First-principles data

Q: What does PBEsol give for ScFe₄Al₈ (space group I4/mmm)?
A: The lattice constant a is 8.519 Å and the unit cell dimension c is 4.950 Å.
When ScFe4Al8 (I4/mmm) is measured, a = 8.623, c = 5.008 Å (8 K).

Task: estimate the r2SCAN result for the point defect Bi_Ge (next to 4 Si) in ordered Si₀.₅Ge₀.₅ (space group P-4m2) (1 out of 32).
Answer: lattice constant a 3.943 Å, unit cell dimension c 11.11 Å, mean dopant–neighbour distance over the 4 closest atoms 2.647 Å and relative variation of the volume per atom 1.075 %

Task: estimate the r2SCAN result for the point defect Sb_Sn in Zr₆IrSn₂ (space group P-62m) (1 out of 6).
Answer: lattice constant a 7.989 Å, unit cell dimension c 3.581 Å, mean dopant–neighbour distance over the 9 closest atoms 3.013 Å and relative variation of the volume per atom -0.096 %

Task: estimate the r2SCAN result for the point defect S_N (next to 6 Ta) in Ta₂Nb₄C₃N₃ (space group P-3m1) (1 out of 12).
Answer: lattice constant a 3.164 Å, unit cell dimension c 15.61 Å, mean dopant–neighbour distance over the 6 closest atoms 2.498 Å and relative variation of the volume per atom 2.045 %

Q: What does r2SCAN give for the point defect P_Ge (site 7 of 7) in ordered Ge₃.₅Si₂.₅C (space group R3m) (14.3% P-doped)?
A: The lattice constant a is 3.734 Å, the unit cell dimension c is 63.28 Å, the mean distance between the dopant and the closest atom is 1.817 Å and the relative variation of the volume per atom is -2.487 %.

Q: What does r2SCAN give for ZnIrF₆ (space group R-3)?
A: The lattice constant a is 4.997 Å and the unit cell dimension c is 13.80 Å.

Q: What does r2SCAN give for the point defect Au_Hf in Hf₂Ge (space group I4/mcm) (1 out of 16)?
A: The lattice constant a is 6.574 Å, the unit cell dimension c is 5.313 Å, the mean dopant–neighbour distance over the 15 closest atoms is 3.226 Å and the relative variation of the volume per atom is -0.296 %.

Q: What does r2SCAN give for Y3ZnGa2 (space group P-3m1)?
A: The lattice constant a is 5.039 Å and the unit cell dimension c is 12.35 Å.

Task: estimate the r2SCAN result for the point defect Ge_In (site 1 of 3) in Sc₂In₃GaN₆ (space group P3m1) (1 out of 9).
Answer: lattice constant a 3.222 Å, unit cell dimension c 15.56 Å, mean dopant–neighbour distance over the 6 closest atoms 2.206 Å and relative variation of the volume per atom -0.638 %

Task: estimate the r2SCAN result for the point defect Mn_Cu in RhCuSe₄ (space group P2/m) (1 out of 4).
Answer: lattice constant a 5.026 Å, b lattice parameter 3.664 Å, unit cell dimension c 6.648 Å, mean dopant–neighbour distance over the 4 closest atoms 2.479 Å and relative variation of the volume per atom -1.347 %

Task: estimate the r2SCAN result for the point defect Zr_Hf in Mg₂HfIn (space group P4/mmm) (1 out of 8).
Answer: lattice constant a 4.325 Å, unit cell dimension c 4.508 Å, mean dopant–neighbour distance over the 12 closest atoms 3.108 Å and relative variation of the volume per atom 0.229 %

Task: estimate the HSE06 result for Y5ScN6 (space group C2/m).
Answer: lattice constant a 5.904 Å, b lattice parameter 10.23 Å, unit cell dimension c 5.901 Å, ρ_calc 5.670 g/cc, mean nearest-neighbour distance 2.377 Å and angle between the a and c axes of the conventional cell 109.5 deg

Task: estimate the r2SCAN result for the point defect P_N in Zr₂TiMo₃N₆ (space group P312) (1 out of 18) (remark: doubtful: the cells may differ in a second way, such as a distortion that only some of them made, so their differences needn't come from the stated change).
Answer: lattice constant a 5.159 Å, unit cell dimension c 5.739 Å, mean dopant–neighbour distance over the 6 closest atoms 2.396 Å and relative variation of the volume per atom 3.571 %

Q: What does r2SCAN give for Fe₅Co₃Pt₈ (space group Pm)?
A: The lattice constant a is 5.430 Å, the b lattice parameter is 3.721 Å and the unit cell dimension c is 11.19 Å.

Q: What does r2SCAN give for the point defect C_N in La₂PtN₂ (space group I4/mmm) (1 out of 10)?
A: The lattice constant a is 3.768 Å, the unit cell dimension c is 12.74 Å, the mean distance between the dopant and the closest atom is 1.955 Å and the relative variation of the volume per atom is 1.167 %.

Q: What does r2SCAN give for the point defect Ge_As in La₅In₂As (space group I4/mcm) (1 out of 4)?
A: The lattice constant a is 8.797 Å, the unit cell dimension c is 12.77 Å, the mean dopant–neighbour distance over the 10 closest atoms is 3.392 Å and the relative variation of the volume per atom is 0.278 %.

Task: estimate the r2SCAN result for ordered Hf₁.₅Zr₀.₅N (space group C2/m).
Answer: lattice constant a 11.81 Å, b lattice parameter 3.241 Å and unit cell dimension c 11.22 Å

Q: What does PBEsol give for FeRh₄Si₂ (space group R-3m)?
A: The lattice constant a is 4.050 Å, the unit cell dimension c is 19.90 Å, the ρ_calc is 9.230 g/cc, the mean nearest-neighbour distance is 2.432 Å and the shortest interatomic distance is 2.394 Å.

Task: estimate the r2SCAN result for Mo substituting for Sc in rock-salt ScSe (space group Fm-3m) (1 in 16).
Answer: lattice constant a 5.464 Å and relative variation of the volume per atom 0.168 %

Q: What does r2SCAN give for the point defect Hg_Al (site 3 of 4) in GaAl₂N₂As (space group P3m1) (1 out of 16)?
A: The lattice constant a is 3.382 Å, the unit cell dimension c is 17.16 Å, the mean dopant–neighbour distance over the 4 closest atoms is 2.274 Å and the relative variation of the volume per atom is 1.722 %.

Q: What does r2SCAN give for the point defect Sb_P in FrNa₂P (space group Pmmn) (1 out of 8)?
A: The lattice constant a is 5.030 Å, the b lattice parameter is 7.125 Å, the unit cell dimension c is 7.535 Å, the mean dopant–neighbour distance over the 6 closest atoms is 3.149 Å and the relative variation of the volume per atom is 2.946 %.

Q: What does r2SCAN give for the point defect La_Sc (9-fold site) in Sc₆Ru₅Sn (space group C2/m) (1 out of 12)?
A: The lattice constant a is 8.132 Å, the b lattice parameter is 13.68 Å, the unit cell dimension c is 4.642 Å, the mean dopant–neighbour distance over the 9 closest atoms is 2.932 Å and the relative variation of the volume per atom is 2.950 %.

Task: estimate the r2SCAN result for K2PbHfSe4 (space group P2/m).
Answer: lattice constant a 7.462 Å, b lattice parameter 4.114 Å and unit cell dimension c 7.868 Å

Task: estimate the r2SCAN result for the point defect Hf_Ta in Zr₂TaRh (space group P4/mmm) (1 out of 8).
Answer: lattice constant a 3.298 Å, unit cell dimension c 7.014 Å, mean dopant–neighbour distance over the 14 closest atoms 3.162 Å and relative variation of the volume per atom 0.676 %

Task: estimate the r2SCAN result for the point defect Ni_Pt (5-fold site) in SrPt₃Ga₄ (space group P4/mmm) (16.7% Ni-doped).
Answer: lattice constant a 4.279 Å, unit cell dimension c 8.153 Å, mean dopant–neighbour distance over the 5 closest atoms 2.452 Å and relative variation of the volume per atom -2.305 %

Task: estimate the r2SCAN result for Cr substituting for W in a sheet of WMoTe4 (1 in 6).
Answer: lattice constant a 3.557 Å, b lattice parameter 6.162 Å, out-of-plane distance between the outermost atoms 3.604 Å, mean dopant–neighbour distance over the 6 closest atoms 2.645 Å and relative change in area per atom -0.293 %

Q: What does r2SCAN give for the point defect Ru_Zn in kesterite Cu₂ZnSnS₄ (1 out of 5)?
A: The lattice constant a is 5.433 Å, the unit cell dimension c is 10.73 Å, the mean dopant–neighbour distance over the 4 closest atoms is 2.313 Å and the relative variation of the volume per atom is -0.106 %.

Q: What does r2SCAN give for Sc₂Zr₂N₃ (space group C2/m)?
A: The lattice constant a is 10.71 Å, the b lattice parameter is 3.237 Å, the unit cell dimension c is 5.572 Å, the ρ_calc is 5.509 g/cc, the mean nearest-neighbour distance is 2.212 Å and the angle between the a and c axes of the conventional cell is 101.1 deg.

Task: estimate the r2SCAN result for MoPd2 (space group R-3m).
Answer: lattice constant a 2.775 Å, unit cell dimension c 20.39 Å, ρ_calc 11.31 g/cc, mean nearest-neighbour distance 2.741 Å and shortest interatomic distance 2.741 Å

Q: What does PBEsol give for Sr₂Zn₆Sn₃ (space group P31m)?
A: The lattice constant a is 7.995 Å and the unit cell dimension c is 4.423 Å.

Q: What does HSE06 give for Na3POS3 (space group Cmc21)?
A: The lattice constant a is 9.556 Å, the b lattice parameter is 11.62 Å and the unit cell dimension c is 5.932 Å.
When Na3POS3 (Cmc21) is measured, a = 9.511, b = 11.546, c = 5.932 Å (diffraction, on the paper's own axes).

Q: What does r2SCAN give for NaAu3HfTe4 (space group P-43m)?
A: The lattice constant a is 6.534 Å.